[r²SCAN] aluminum orthoarsenate (AlAsO4) in #20, -3% biaxial strain in the (001) plane: volume = 14.4 Å³ per atom; vs experiment: unstrained AlAsO4 (P3121): volume 13.63 Å³/atom (293 K, diffraction)
[MACE-MPA-0 (machine-learned potential)] LaTa2Si2C in P4/mmm: volume = 17.8 Å³ per atom
[MS0] MgPt2Al in #123, -0.5% uniaxial strain along [001]: volume = 14.7 Å³ per atom
[rev-vdW-DF2] ordered Sn2.5Si0.5C2 in #160, at 2 GPa: volume = 16.9 Å³ per atom
[rVV10] C2N2O3 in Pnma: volume = 13.7 Å³ per atom
[HISS] SrNi2Ga2 in I4/mmm (remark: doubtful: it relaxed to a cell whose proportions differ from the given one's by over 8%): volume = 18.4 Å³ per atom
[SevenNet-l3i5+D3(BJ) (machine-learned potential)] ordered MgSe0.5S0.5 in #26: volume = 24.0 Å³ per atom
[PET-MAD-S 1.6 (machine-learned potential)] KHgBr3 in #221: volume = 34.1 Å³ per atom
[r²SCAN] Pt5NiGe3 in Amm2, at 3 GPa: volume = 14.7 Å³ per atom
[MACE-MPA-0 (machine-learned potential)] YCoNi3Sn6 in #8: volume = 19.6 Å³ per atom
[r²SCAN] BaPbSc4O8 in Pm: volume = 18.3 Å³ per atom
[PBEsol] Ta3Mo5 in #155: volume = 16.4 Å³ per atom
[PBEsol] AlVTa2O8 in #82: volume = 9.8 Å³ per atom
[PBEsol] WZ aluminium arsenide, +1% uniaxial strain along [0001]: volume = 23.1 Å³ per atom; vs experiment: unstrained AlAs (F-43m): volume 22.67 Å³/atom (diffraction)
[PBEsol] SrScAlSe4 in #125: volume = 27.4 Å³ per atom
[HSE06] Ti4CoZn3 in P4/mmm: volume = 14.6 Å³ per atom
[PBEsol] MgHgSe2 in P-6m2: volume = 26.4 Å³ per atom
[HISS] rutile tin(IV) oxide, +0.8% uniaxial strain along [110]: volume = 11.8 Å³ per atom; vs experiment: unstrained SnO2 (P42/mnm): volume 11.91 Å³/atom (diffraction)
[r²SCAN] AlTaO4 in P1: volume = 10.2 Å³ per atom; vs experiment: AlTaO4 (C2/m): volume 11.73 Å³/atom (diffraction)
[PBEsol] HfPd2In in #123: volume = 17.7 Å³ per atom
[r²SCAN] MoCu3 in P63/mmc: volume = 12.7 Å³ per atom
[SevenNet-0 (machine-learned potential)] IrPt2AgO6 in #146: volume = 11.9 Å³ per atom
[r²SCAN] ZnS in P63mc: volume = 19.6 Å³ per atom; vs experiment: ZnS (16-layer polytype, P63mc): volume 19.78 Å³/atom (diffraction)
[PBEsol] MnCoSi in #8 (remark: not the ground state; doubtful): volume = 10.6 Å³ per atom; vs experiment: MnCoSi (Pnma): volume 12.34 Å³/atom (diffraction)